Computed values

PBE0 predicts that Sn3MgO4 (#99) has a theoretical band gap of 2.23 eV.
When NiGe (Pnma) is measured, the volume is 13.40 Å³/atom (diffraction). GGA-PBE gives orthorhombic NiGe (Pnma) an average volume per atom of 13.7 Å³/atom.